First-principles data

[DFT (PBEsol)] WRh₂ (Cmcm): ρ_calc = 15.31 g/cc, energy above the lowest-energy combination of other phases = 48 meV atom⁻¹, N(EF) = 0.82 per eV per atom
[r2SCAN meta-GGA] sodium zinc antimonide (Pnma): elastic shear modulus = 23 GPa, Young's modulus E = 58 GPa
[r2SCAN meta-GGA] Sc₂BeC₂ (I4/mmm): ρ_calc = 3.22 g/cc, energy above the lowest-energy combination of other phases = 71 meV atom⁻¹, cohesive energy of the solid = 5.92 eV per atom, N(EF) = 0.30 per eV per atom
[r2SCAN, Reuss's bound at 300 K] Al₂SiO₅ (Pnnm): r2SCAN Reuss-averaged bulk modulus at 300 K = 148.0 GPa [experimental value: bulk modulus = 162 GPa (andalusite, 300 K)]
[r2SCAN meta-GGA] LuSc₆Se₈ (Fm3̄m): absolute reflectance anisotropy between polarizations at 633 nm = 0 points, mean imaginary relative permittivity ε″ due to interband transitions in the 800–2500 nm range = 4.4, volume-normalized absorption cross-section of a small spherical particle in water, averaged over λ = 700–1350 nm = 30.1 μm² per μm³, volume-normalized absorption cross-section of a small spherical particle in water, averaged over λ = 400–700 nm = 9.9 μm² per μm³
[HSE06 hybrid DFT] AgPtRhO₄ (Imma): computed smallest direct gap = 2.38 eV
[r2SCAN meta-GGA] MgAl₂SiP₄ (Pmc2₁): V/N = 20.7 Å3/atom
[r2SCAN meta-GGA] thortveitite-type Sc2Ge2O7 (C2/m), (110) surface: surface energy = 0.97 J/m²
[r2SCAN+rVV10] RbScS2 (P63/mmc): enthalpy of formation = -2.02 eV per atom
[r2SCAN+rVV10] CsRbTlAsTe₃(211) (P2₁3) (remark: may be polar): surface energy = 0.34 J/m²
[r2SCAN meta-GGA] Sn2SbSe (R-3m): elastic shear modulus = 14 GPa, Young's modulus E = 38 GPa
[DFT (PBEsol)] Zr₃O₂(010) (Amm2): work function = 3.68 eV
[PBEsol, with the gap widened to HSE06's] chalcopyrite BeSnP₂, carriers: electrons: high-frequency dielectric constant with the band gap corrected to the HSE06 value = 9.6, static dielectric constant with the band gap corrected to the HSE06 value = 11.5
[r2SCAN+rVV10] Cs₂DyAg₃Te₄ (Pnma): bulk elastic modulus = 31 GPa
[HSE06 hybrid DFT] Cu₄CdZnSn₂S₈ (P4̄2m): computed electronic band gap Eg with SOC included = 1.13 eV
[r2SCAN meta-GGA] NiCu₃Ga₄Al₄ (R3m): ρ_calc = 5.78 g/cc, energy above the lowest-energy combination of other phases = 37 meV atom⁻¹, cohesive energy of the solid = 3.73 eV per atom, N(EF) = 0.24 per eV per atom
[r2SCAN meta-GGA] VRu (Pmma): V/N = 13.4 Å3/atom [experimental value: VRu (Pm-3m): volume = 13.50 Å³/atom (diffraction)]
[the Bethe-Salpeter equation (on r2SCAN's bands)] K₂AgVSe₄ (Fddd): BSE binding energy of the lowest singlet exciton = 0.401 eV, energy of the first bright exciton relative to the lowest singlet exciton = 28 meV, energy of the first non-dark singlet exciton relative to the lowest singlet = 28 meV, total oscillator strength per unit volume of the lowest-energy bright exciton = 0.66 per nm³, oscillator strength of the first bright exciton along its strongest polarization direction = 2.0 per nm³, E(S1) − E(T1) = 126.0 meV
[r2SCAN+rVV10] h-BN (P63/mmc), (0001) surface: valence band maximum below the vacuum level = 6.09 eV
[r2SCAN meta-GGA] BiHfTi2O8 (P-42m): enthalpy of formation = -2.77 eV per atom
[r2SCAN+rVV10] Bi₂Nb₃Te₅ (I4̄3m), temperature: 300: κL along c at 300 K (r2SCAN-BTE) = 7.04 W/mK
[r2SCAN meta-GGA] La₄NiTe₄ (P4̄3m): middle principal plasma frequency normalised by the highest = 1, solar-weighted absorptance of a planar surface = 56 %, visible light transmission (VLT) at 10 nm film thickness = 52 %, −Re(ε)/Im(ε) at a wavelength of 633 nm = 0.00, reflectivity at 633 nm = 28 %, absolute reflectance anisotropy between polarizations at 633 nm = 0 points
[Boltzmann equation in r2SCAN+U] AlTi(BO3)2 (P2/c) (remark: without scattering by spins): r2SCAN+U Boltzmann-transport phonon thermal conductivity anisotropy factor (highest/lowest direction) at T = 300 K = 1.37, minimum over directions of the lattice thermal conductivity κl at 300 K from Boltzmann transport using r2SCAN with a Hubbard U correction = 12.96 W/mK, orientation-averaged phonon thermal conductivity at T = 300 K from r²SCAN+U Boltzmann transport calculations = 15.34 W/mK
[r2SCAN+rVV10] chalcopyrite cadmium tin phosphide: largest principal value of the r2SCAN BTE lattice thermal conductivity tensor at 300 K = 16.92 W/mK
[r2SCAN+U] TiW₃O₈ (P3m1): computed smallest direct gap = 1.22 eV, computed electronic band gap Eg with SOC included = 0.95 eV
[r2SCAN meta-GGA] Cu₅Te₄ (P4mm): ρ_calc = 7.18 g/cc, energy above the lowest-energy combination of other phases = 16 meV atom⁻¹, cohesive energy of the solid = 3.24 eV per atom, N(EF) = 0.46 per eV per atom
[r2SCAN meta-GGA] KNa2Pb3Mg3In3Se12 (Imma): enthalpy of formation = -0.99 eV per atom
[Boltzmann equation in r2SCAN] KSrTiTaO₆ (F4̄3m), temperature: 300, grain: 20: BTE-calculated mean phonon thermal conductivity κph at 300 K using the r²SCAN functional = 3.02 W/mK, κ_lat along the lowest-conductivity axis (T = 300 K, BTE, r²SCAN) = 3.02 W/mK, κph anisotropy ratio (max/min, 300 K, r2SCAN-BTE) = 1.00, r2SCAN BTE mode-averaged phonon linewidth normalized by frequency at 300 K = 6.47 %, proportion of κL due to wave-like phonon tunnelling at 300 K (Boltzmann equation, r2SCAN) = 32.52 %, mean phonon thermal conductivity κph at 300 K and 20 nm grain size calculated with the r2SCAN functional = 2.8 W/mK
[r2SCAN+rVV10] Zn₂NI(100) (Pbca): surface energy = 0.71 J/m²
[r2SCAN+rVV10] LiPtSbS2 (Pca21): V/N = 19.2 Å3/atom
[r2SCAN meta-GGA] Cu₂CdTiS₄ (Pc): bulk elastic modulus = 77 GPa
[r2SCAN+rVV10] RbSbTeSe (P1): bulk elastic modulus = 13 GPa